First-principles data

Within HSE06, ordered InAs0.6P0.4 in Cmc21 is found to have a theoretical minimum direct band gap of 0.80 eV and a theoretical energy gap including spin-orbit interaction of 0.71 eV. In experiments on InAs0.6P0.4 (alloy, F-43m), the band gap is 0.79 eV (film, 77 K, photoluminescence).
Zn3SeO6 in R-3 was studied in HSE06, where its theoretical minimum direct band gap equals 3.20 eV and its theoretical energy gap including spin-orbit interaction equals 3.02 eV.
TcBTeO8 in C2221 was studied in HSE06, where its theoretical minimum direct band gap equals 1.15 eV and its theoretical energy gap including spin-orbit interaction equals 1.15 eV.
CaY2Be2Si2O10 in P21/c was studied in HSE06, where its theoretical minimum direct band gap equals 6.93 eV.
Within HSE06, WO3 in Ima2 is found to have a theoretical minimum direct band gap of 3.08 eV. In experiments on WO3 (P21/c), the smallest direct gap is 3.5 eV (direct optical gap, photoelectrochemical).
Within HSE06, Sr3As2S6 in R3c is found to have a theoretical minimum direct band gap of 2.96 eV.
CuB2C8N8 in C2/m was studied in HSE06, where its theoretical minimum direct band gap equals 4.82 eV.
Within HSE06, Sr2BiI in R-3m is found to have a theoretical minimum direct band gap of 1.58 eV.
ordered Ge0.5Si0.5O2 in P3121 was studied in HSE06, where its theoretical minimum direct band gap equals 6.59 eV, its ρ equals 3.39 g/cm³ and its formation energy with respect to competing phases equals 21 meV/atom.
Within HSE06, La3ZnAlS7 in P63 is found to have a theoretical minimum direct band gap of 3.47 eV and a theoretical energy gap including spin-orbit interaction of 3.21 eV.
CsZn3I7 in P3m1 was studied in HSE06, where its theoretical minimum direct band gap equals 2.77 eV and its theoretical energy gap including spin-orbit interaction equals 2.50 eV.
Ga2Te3 in P42/mnm was studied in r2SCAN+rVV10, where its theoretical minimum direct band gap equals 0.49 eV.
Cs2CuSbSe4 in Fddd was studied in HSE06, where its theoretical minimum direct band gap equals 1.82 eV and its ρ equals 4.30 g/cm³.
HfNiGe in F-43m was studied in r2SCANh, where its theoretical minimum direct band gap equals 1.95 eV, its theoretical energy gap including spin-orbit interaction equals 0.94 eV, its ρ equals 10.50 g/cm³ and its formation energy with respect to competing phases equals -121 meV/atom.
Rh6In3BiS4 in C2/c (no spin) was studied in HSE06, where its theoretical minimum direct band gap equals 0.27 eV and its ρ equals 8.61 g/cm³.
RaSn2O5 in Cmce was studied in HSE06, where its theoretical minimum direct band gap equals 3.18 eV, its theoretical energy gap including spin-orbit interaction equals 3.18 eV, its ρ equals 7.51 g/cm³ and its formation energy with respect to competing phases equals 75 meV/atom.